First-principles data

Cs2In2(Te4O10)(TeO3)2 (P-1) by r2SCAN+rVV10 => enthalpy of formation -1.44 eV per atom
Bi3O4Cl (C2/c, No. 15) by r2SCAN+rVV10, corrected for spin-orbit coupling => calculated lowest direct bandgap 2.72 eV
V3BiPb3O12 (Cc, No. 9) by B3LYP => calculated lowest direct bandgap 4.36 eV
wurtzite-derived ZnSiN2 by HSE06 => lattice parameter a 5.239 angstrom, b lattice parameter 6.264 angstrom, lattice constant c 5.018 angstrom [experimental value: a = 5.246, b = 6.28, c = 5.022 Å (powder XRD, on the paper's own axes)]
rock-salt HfN (Fm-3m, No. 225) by PET-MAD (a learned potential that was trained on r2SCAN), at its own relaxed structure and not DFT's => average volume per atom 11.6 A^3/atom [experimental value: volume = 11.53 Å³/atom (diffraction)]
rock-salt LaSb (Fm-3m, No. 225) by r²SCAN => average volume per atom 35.3 A^3/atom [experimental value: volume = 33.93 Å³/atom (diffraction)]
rock-salt LaTe by PBE+D3 => C33 162 GPa, C44 7.3 GPa, C66 7.3 GPa
TiBa2Ge2O8 (Cmm2, No. 35) by r2SCAN+D3 => ε_inf 3.30